Simulation summary

Calculations on Sb2S3 (space group Pnma) (+1.5% uniaxial strain along [010]) with PBE+D3(BJ) yield a calculated min. direct gap of 1.213 eV. Experimentally, unstrained Sb2S3 (Pnma) has a smallest direct gap of 1.72 eV (single crystal, optical absorption). Calculations on BaAl2HfO6 (space group Imm2) with RPBE yield a calculated min. direct gap of 3.938 eV. With PBE+U, we obtain for cubic MgGd₄Ru (space group F4̄3m) a volume per atom of 28.1 Å^3/atom. Calculations on orthorhombic GaAlNP (space group Pmc2₁) with r2SCAN yield an electron band mass of 0.27 mₑ. With MACE-MPA-0 (machine-learned potential), we obtain for 14H-SiC (+1.5% biaxial strain parallel to (101̄0)) a strain energy of 7.394 meV atom⁻¹ and a mean in-plane stress (negative in compression) of 7.330 GPa. Calculations on trigonal ordered ZnS₀.₅Te₀.₅ (space group P3m1) (under 1.5 GPa) with Stillinger-Weber (force field) (remark: without LO-TO splitting) yield a highest optical phonon frequency at Γ of 426 cm⁻¹. With PET-MAD-S 1.6 (machine-learned potential), we obtain for monoclinic Ca₄ScNbSe₈ (space group C2/m) a minimum optical phonon frequency ω_min at the Γ point (imaginary modes negative) of -158.9 cm⁻¹. With PBEsol, we obtain for Si2N2O (space group Cmc21) (+1% biaxial strain in the (001) plane) a volume per atom of 12.2 Å^3/atom. Measurements on unstrained Si2N2O (Cmc21) find a volume of 11.81 Å³/atom (diffraction). With r²SCAN+D3(BJ), we obtain for NbMoReWS8 (space group Pmm2) a DOS within ~0.4 eV of E_F of 0.332 states/eV per atom. With SevenNet-0 (machine-learned potential), we obtain for tetragonal PbNaO₂ (space group P4/mmm) a c44 of 47.08 GPa, a Poisson's ratio ν_H in the Hill approximation of 0.247, a polycrystalline longitudinal sound velocity of 4.309 km s⁻¹, a speed of sound (shear waves, polycrystal) of 2.498 km s⁻¹ and a Debye temperature from elastic constants of 341.1 K. With PBE+D3(BJ), we obtain for trigonal HfSnS₄ (space group P3m1) a volume per atom of 22.3 Å^3/atom. Calculations on orthorhombic BaSrZrTiO₆ (space group Pmmm) (uniaxial strain ε = -2.4% along [010]) with CHGNet 0.3.0 (machine-learned potential) yield a strain energy of 5.118 meV atom⁻¹ and a stress along the uniaxial loading direction (positive for tension) of -4.994 GPa. Calculations on rock-salt RbCl with PW91 yield a calculated band gap of 5.08 eV. As measured, it has a band gap of 8.5 eV (rock salt, mostly low-temperature values). Calculations on rock-salt ScN (space group Fm-3m) with PBE (remark: without LO-TO splitting) yield a highest optical phonon frequency at Γ of 292 cm⁻¹. Experiment gives ScN (Fm-3m) a highest zone-centre phonon of 340.7 cm⁻¹ (film, spectroscopic ellipsometry). Calculations on Ge2ZrTiO6 (space group P4mm) with PBEsol (remark: without LO-TO splitting) yield a highest optical phonon frequency at Γ of 814 cm⁻¹. With PBEsol, we obtain for orthorhombic WCoPtNi (space group Pmmm) a volume per atom of 12.7 Å^3/atom.